Simulation summary

α-CsSnI3 (space group Pm-3m), +0.8% uniaxial strain along [001] by r2SCAN+SOC (remark: doubtful: the gap is so narrow that the bands may be crossed or inverted) → calculated bandgap 0.14 eV
trigonal GeSi7C8 (space group P3m1) by PET-OMat-S (machine-learned potential) (remark: without LO-TO splitting) → highest-frequency Γ mode without LO–TO splitting 904 1/cm
3C-SiC, (001) biaxial strain, ε = +2% by GW (G₀W₀@PBEsol) → calculated smallest valence-to-conduction band gap at the same k-point 5.478 eV [observed: unstrained SiC (3C, F-43m): smallest direct gap = 6.0 eV (298 K)]
Nb2CSi (space group R-3m) by DFT-PBEsol → theoretical density 6.752 g cm⁻³, average nearest-neighbor distance ⟨dNN⟩ 2.311 Å, lattice constant a 3.137 Å, lattice parameter c 19.55 Å, mean bond length between the Nb site and its 3 nearest neighbours 2.163 Å
orthorhombic Ga6P5As (space group Pmm2), (100) biaxial strain, ε = -0.8% by PBEsol+D3(BJ) → elastic strain energy 1.610 meV per atom, average in-plane stress (tensile positive) -1.508 GPa
tetragonal Pt3Ni3As2 (space group P-4m2) by DFT-PBEsol → atomic volume 13.4 Å3/atom
NaCl-type HgTe by DFT-r2SCAN → density of states within about 0.2 eV of the Fermi energy 0.583 states/eV per atom, mean Fermi velocity ⟨vF⟩ 7.730 10⁵ m/s
hexagonal HfMn6Sn6 (space group P6/mmm), under uniaxial strain of +1.5% in the [0001] direction by DFT-PBE → density of states within about 0.4 eV of the Fermi energy 0.528 states/eV per atom, spin polarisation of the electronic states near the Fermi level -3.39 %, largest single-site spin moment (m_max) 2.309 μB [observed: unstrained HfMn6Sn6 (P6/mmm): ordered moment = 2.18 μB (for Mn, at 2 K, by neutron diffraction)]
trigonal HfTi3AlN3 (space group P-3m1), under uniaxial strain of +1.2% in the [0001] direction by DFT (LDA) → strain averaged over the two transverse directions -0.254 %
tetragonal Hf2Pd (space group I4/mmm), with the lattice vectors of Hf2Cu by DFT-r2SCAN → average nearest-neighbor distance ⟨dNN⟩ 2.847 Å, mean bond length between the Pd site and its 12 nearest neighbours 2.950 Å
hexagonal WPI (space group P-6m2) by DFT (LDA) → density of states within about 0.2 eV of the Fermi energy 0.530 states/eV per atom
Pb3Si5 (space group R3m) by DFT-PBEsol → density of states within about 0.2 eV of the Fermi energy 0.109 states/eV per atom
cubic Rb2PtH6 (space group Fm-3m), with the lattice vectors of Cs2PtH6 by MACE-MPA-0 (machine-learned potential) → incompressibility 9 GPa
cubic CoCuRh4O8 (space group F-43m), under uniaxial strain of -0.75% in the [001] direction by DFT-PBEsol → atomic volume 10.8 Å3/atom
rhombohedral Sc3GaN4 (space group R-3m), under uniaxial strain of +1.5% in the [11-20] direction by DFT-PBEsol (remark: doubtful: the gap is so narrow that the bands may be inverted) → effective mass of electrons 0.37 m_0
MoSSe (space group P-6m2), -2.25% biaxial strain in the (0001) plane by PBE+D3(BJ) → atomic volume 17.7 Å3/atom
NaCl-type SnS by DFT-r2SCAN → Voigt–Reuss–Hill shear modulus 33.70 GPa, aggregate Young's modulus Y (VRH) 85.09 GPa, elastic modulus C11 146.3 GPa, elastic modulus C12 16.39 GPa, elastic modulus C44 21.01 GPa, Poisson's ratio (Voigt–Reuss–Hill average) 0.263 [observed: SnS (Pnma): shear modulus = 14.5 GPa (ultrasonic pulse echo), Young's modulus = 39.6 GPa (ultrasonic pulse echo), Poisson's ratio = 0.37 (ultrasonic pulse echo)]
cubic TaZn2 (space group Fd-3m) by DFT-PBE → atomic volume 14.8 Å3/atom
orthorhombic SnGeSeTe (space group Pmn2_1), under uniaxial strain of -0.75% in the [100] direction by HSE06@PBE → calculated bandgap 0.59 eV
tetragonal Gd2O3 (space group P-4m2) by HSEsol → largest single-site spin moment (m_max) 6.849 μB
trigonal Co2Ni2CuPd (space group P3m1), under uniaxial strain of -2% in the [0001] direction by DFT-PBE → net magnetization 0.82 μB/atom
tetragonal LiBeBi (space group P4/nmm) by PBE+D3(BJ) → atomic volume 17.9 Å3/atom
rhombohedral CoPd (space group R-3m), under uniaxial strain of -1.5% in the [0001] direction by DFT-PBEsol → strain averaged over the two transverse directions 0.371 %
trigonal GaAlN2 (space group P3m1) by DFT-PBE (remark: without LO-TO splitting) → highest-frequency Γ mode without LO–TO splitting 685 1/cm